{"formula": "Ga2 La1 Sc1", "sg": "P4/mmm", "case": "+1% uniaxial strain along [001]", "xc": "mBEEF", "N(E) within ~0.2 eV of EF [states/eV per atom]": 0.588, "mean Fermi velocity ⟨vF⟩ [10⁵ m/s]": 3.978, "ΔE vs. the undeformed cell [meV/atom]": 1.462, "σ_uniaxial (tensile > 0) [GPa]": 1.674}
{"formula": "antiperovskite Lu3AlC", "xc": "PBEsol+SOC", "N(E) within ~0.2 eV of EF [states/eV per atom]": 0.227}
{"formula": "Au2 Hf1", "sg": "I4/mmm", "xc": "DFT (PBEsol)", "N(E) within ~0.2 eV of EF [states/eV per atom]": 0.482, "mean Fermi velocity ⟨vF⟩ [10⁵ m/s]": 3.018, "Drude plasma energy ħω_p averaged over directions [eV]": 2.918, "basal-plane Drude plasma energy ħω_p [eV]": 3.060, "ωp ∥ c [eV]": 2.609, "bulk resistivity × MFP, directional mean [10⁻¹⁶ Ω m²]": 22.55}
{"formula": "L10 CoPt", "sg": "P4/mmm", "case": "+2% uniaxial strain along [001], other dimensions held", "expt.": "CoPt (P4/mmm): ordered moment = 1.7 μB (for Co, on a powder)", "xc": "optB88-vdW", "N(E) within ~0.2 eV of EF [states/eV per atom]": 1.146, "mean Fermi velocity ⟨vF⟩ [10⁵ m/s]": 3.791, "near-EF spin polarization [%]": -64.63, "max. atomic spin moment ms [μ_B]": 1.866, "ΔE vs. the undeformed cell [meV/atom]": 4.921, "σ_uniaxial (tensile > 0) [GPa]": 5.731}
{"formula": "LaFe2Ge2", "sg": "I4/mmm", "case": "+1.6% uniaxial strain along [100], other dimensions held", "xc": "DFT (PBEsol)", "N(E) within ~0.2 eV of EF [states/eV per atom]": 0.805, "ΔE vs. the undeformed cell [meV/atom]": 2.622, "σ_uniaxial (tensile > 0) [GPa]": 3.288}
{"formula": "Nb2AlC", "sg": "R-3m", "xc": "optB88-vdW", "N(E) within ~0.2 eV of EF [states/eV per atom]": 0.569, "mean Fermi velocity ⟨vF⟩ [10⁵ m/s]": 4.011}
{"formula": "Pd2 Tl3", "sg": "P-3m1", "xc": "SCAN", "N(E) within ~0.2 eV of EF [states/eV per atom]": 0.290}
{"formula": "L12 Fe3Pt", "case": "+3% biaxial strain in the (111) plane, other dimensions held", "expt.": "unstrained Fe3Pt (ordered fcc, Pm-3m): ordered moment = 2.7 μB (for Fe)", "xc": "DFT (r2SCAN)", "N(E) within ~0.2 eV of EF [states/eV per atom]": 0.745, "mean Fermi velocity ⟨vF⟩ [10⁵ m/s]": 3.227, "near-EF spin polarization [%]": -74.47, "max. atomic spin moment ms [μ_B]": 3.168, "ΔE vs. the undeformed cell [meV/atom]": 18.86, "average in-plane stress (tensile positive) [GPa]": 7.826}
{"formula": "Ag4 Sb1 Sn1", "sg": "P4/mmm", "case": "+1% biaxial strain in the (110) plane", "xc": "AM05", "N(E) within ~0.2 eV of EF [states/eV per atom]": 0.329, "ΔE vs. the undeformed cell [meV/atom]": 1.519, "average in-plane stress (tensile positive) [GPa]": 1.295}
{"formula": "Ge1 Si3", "sg": "Cc", "case": "+3% uniaxial strain along [100]", "xc": "DFT (PBEsol)", "N(E) within ~0.2 eV of EF [states/eV per atom]": 0.153, "ΔE vs. the undeformed cell [meV/atom]": 6.829, "σ_uniaxial (tensile > 0) [GPa]": 3.932}
{"formula": "TiVP", "sg": "Pmmn", "xc": "rVV10", "N(E) within ~0.2 eV of EF [states/eV per atom]": 0.641}
{"formula": "TiHfB2", "sg": "Amm2", "xc": "rev-vdW-DF2", "N(E) within ~0.2 eV of EF [states/eV per atom]": 0.555, "mean Fermi velocity ⟨vF⟩ [10⁵ m/s]": 3.734}